Compound & Symmetry & Case & expt. & Theory & Computed electronic band gap [eV] \\
\hline
SnTe & #166 & fixed GeTe cell & unstrained SnTe (rock-salt, Fm-3m): band gap = 0.3 eV (0 K, direct) & DFT (LDA) & 0.00 \\
Li$_{2}$SnN$_{2}$ & #164 & - & - & DFT-PBE & 1.85 \\
ScGaZnO4 & R3m & - & - & DFT-HSE06 & 3.97 \\
MgZnSi2O6 & Cm & - & - & PBE0@PBE & 6.39 \\
Cd$_{3}$HgZn$_{2}$S$_{6}$ & #8 & +2.4% [100] uniaxial strain & - & HSE06@PBE & 1.81 \\
rock-salt BaTe & - & +1.2% [001] uniaxial strain & - & GW (G0W0@PBE) & 2.66 \\
TiZrO4 & P-4m2 & at 3 GPa & TiZrO4 (alloy, Pbcn) at ambient pressure: band gap = 3.65 eV (diffuse reflectance at room temperature) & GW (G0W0@PBEsol) & 3.98 \\
CsI & Fm-3m & -3% biaxial strain in the (001) plane & unstrained CsI (CsCl type, Pm-3m): band gap = 6.1 eV & DFT-HSE06 & 5.12 \\
PtNiTe$_{2}$ & #160 & +0.8% (0001) biaxial strain & - & AM05 & 0.00 \\
Pt4SiGe5 & Imm2 & - & - & DFT-r2SCAN & 0.00 \\
PbCdSeTe & R3m & - & - & HSE06@PBE & 0.50 \\
Al$_{4}$P$_{2}$AsSb & #111 & -1.2% [110] uniaxial strain & - & GW (G0W0@PBE) & 1.04 \\